Calculated properties

| Crystal | Space group | System | Method | Remark | Result | observed |
|---|---|---|---|---|---|---|
| CuCrO2 | C2/m | In substituting for Cr, 1 in 8 | DFT (PBEsol) | - | lattice constant a 5.070 Å; lattice constant b 3.002 Å; lattice constant c 5.963 Å; mean distance from the doped site to its 6 nearest neighbours 2.143 Å; change in volume per atom 3.980 % | - |
| CsGa3 | I-4m2 | - | PET-OMat-S (machine-learned potential) | - | formation energy -0.2 eV/atom | - |
| gamma′-AlCu<sub>3</sub>(100) | - | 6.4 Å thick | DFT (PBE) | - | surface energy 1.3 J/m2 | - |
| Zn2SnSiN4 | Pc | - | SCAN | - | calculated band gap 1.6 eV | - |
| ordered Hf<sub>0.75</sub>Zr<sub>0.25</sub>O<sub>2</sub> | P1 | - | DFT (PBE) | - | hole mass (harmonic mean over directions) 1.880 m_e; energy of mixing from HfO2 and ZrO2 in the Pca21 structure 0.371 meV/atom | - |
| Ge<sub>2</sub>SbScTe<sub>5</sub> | P3m1 | neutral Ge-on-Sb antisite (Ge<sub>Sb</sub>), calculated in a cell of 36 atoms | DFT-LDA | - | calculated widest gap near the Fermi level 0.432 eV; calculated gap between filled and empty levels 0.000 eV | - |
| InTe | R3m | sheet, 2 layers | PBE+D3(BJ) | doubtful | mean electron effective mass 0.12 m_e | - |
| ReFe3 | P63/mmc | (10-11) surface, 8.8 Å film | r2SCAN meta-GGA | doubtful | work function 4.6 eV | - |
| monoclinic BaBiO3 | C2/m | - | r2SCAN meta-GGA | - | volume 17 Å³/atom | volume 16.42 Å³/atom (diffraction) |
| Bi<sub>4</sub>I<sub>4</sub>S<sub>3</sub>Se | Pm | - | DFT-LDA | - | mean electron effective mass 0.27 m_e | - |
| PdNiGe | P4/nmm | Co substituting for Ni, 25% Co | DFT (PBEsol) | - | lattice constant a 3.573 Å; lattice constant c 6.231 Å; mean distance from the doped site to its 8 nearest neighbours 2.416 Å; change in volume per atom -0.225 % | - |
| ordered Hf<sub>0.25</sub>Zr<sub>0.5</sub>Ti<sub>0.25</sub>O<sub>2</sub> | Pm | neutral O monovacancy (V<sub>O</sub>) (site 5 of 8), 24-atom supercell, elemental reference states | MACE-MPA-0+D3(BJ) (machine-learned potential) | - | formation energy 4.6 eV | - |
| Rh(111) | - | 10.9 Å thick | rSCAN | - | work function 5.2 eV | work function 5.2 eV (single crystal, (111) face) |
| GeSiW | I4mm | neutral Ge monovacancy (V<sub>Ge</sub>), 27-atom supercell, elemental reference states | DFT (PBEsol) | - | formation energy 2.1 eV | - |
| quartz (O<sub>2</sub>Si) | P3<sub>1</sub>21 | (0001) surface, 9.2 Å thick | DFT (PBE) | - | calculated smallest direct gap 3.672 eV | bulk O2Si (P42/mnm): optical gap 8.75 eV (single crystal, 290 K, optical absorption threshold) |
| ordered LiTa<sub>0.5</sub>Nb<sub>0.5</sub>N<sub>2</sub> | C2/m | - | DFT-LDA | - | shear modulus (Hill average) 107.1 GPa; Young's modulus (Hill average) 261.6 GPa; Poisson's ratio (Hill average) 0.222; longitudinal speed of sound in a polycrystal 6.469 km/s; transverse speed of sound in a polycrystal 3.869 km/s | - |
| LuTaS2Se2 | Pm | sheet, 2 layers | DFT-LDA | - | density of states within about 0.2 eV of the Fermi level 0.130 states/eV per atom | - |
| ordered Sn<sub>0.25</sub>Ge<sub>0.75</sub> | P3m1 | neutral Ge monovacancy (V<sub>Ge</sub>) (next to 1 Ge and 3 Sn), Ge-rich environment, 36 atoms per supercell | DFT (PBE) | - | formation energy 1.1 eV | - |
| BiGe<sub>2</sub>Sb<sub>3</sub>Te<sub>8</sub> | Pm | ultrathin sheet, 1 ML | HSE06@PBE | doubtful | electron affinity 4.0 eV | - |
| IrSnO<sub>4</sub> (iridium tin oxide) | Cmmm | (100) surface, 13.3 Å thick | DFT (PBE) | - | surface energy 1.4 J/m2 | - |
| Mo2C | Pbcn | (001) surface, 7.8 Å film | DFT (PBEsol) | - | work function 3.7 eV | Mo2C (phase not stated): work function 4.74 eV |
| ZnGeN2 | R3m | - | DFT (PBE) | - | volume 12 Å³/atom | ZnGeN2 (Pna21): volume 11.40 Å³/atom (diffraction) |
| TiCuAl2 | Pmn21 | - | PET-OMAD-S (machine-learned potential) | - | volume 15 Å³/atom | - |
| β-InCl | Cmcm | neutral Cl vacancy, 24-atom cell, Cl-rich | DFT (PBE) | - | formation energy 2.9 eV | - |
| CsCl-type AlCo(110) | - | 9.9 Å thick | DFT (PBEsol) | doubtful: it includes the strain energy of another functional's geometry | surface energy 2.4 J/m2 | - |
| CSi<sub>5</sub> | I-4m2 | - | DFT (PBE) | - | calculated band gap 0.0 eV | - |
| luzonite-type In<sub>0.25</sub>Ga<sub>0.75</sub>P | - | - | GFN1-xTB (tight binding) | - | energy of mixing from InP and GaP in the F-43m structure -97.55 meV/atom | - |
| MnFe2CoNi2 | P2/m | - | LDA (VWN) | - | net magnetic moment 1.9 μB/atom | - |
| BrCl<sub>2</sub>CsCu | Cmcm | - | DFT (PBEsol) | without LO-TO splitting | highest zone-center phonon frequency 248 cm-1 | - |
| In | - | (001) film, about 11 Å thick, with Sn for the outermost In | DFT (PBEsol) | - | mean distance to the nearest neighbour 3.247 Å; height between the outermost atoms 8.951 Å; distance from a replaced site to the nearest atom of the rest of the film 3.233 Å | - |
| Sr-Ag compound SrAg<sub>2</sub> | Imma | (110) surface, 8.2 Å thick | DFT (PBE) | - | work function 3.2 eV | - |
| AlCOSc | P6<sub>3</sub>mc | neutral C monovacancy (V<sub>C</sub>), 32-atom supercell, elemental reference states | DFT (PBEsol) | - | formation energy 2.5 eV | - |